First-principles data

Calculations on Al₃Zr₄C₆ (P6₃/mmc) with DFT (r2SCAN) yield an atomic volume of 12.3 Å3/atom.
With MACE-MPA-0+D3(BJ) (machine-learned potential), we obtain for Al₂ScInS₆ (Cm) an atomic volume of 20.4 Å3/atom.
With DFT (PBEsol), we obtain for Na₂Ge₂Se₅ (Cmcm) (uniaxial strain ε = -1.6% along [010]) an atomic volume of 27.0 Å3/atom. When unstrained Na2Ge2Se5 (Cmcm) is measured, the volume is 27.66 Å³/atom (diffraction).
Calculations on CrMoO6 (P4/mmm) (at 7.5 GPa) with DFT (PBEsol) (remark: doubtful) yield an atomic volume of 12.2 Å3/atom.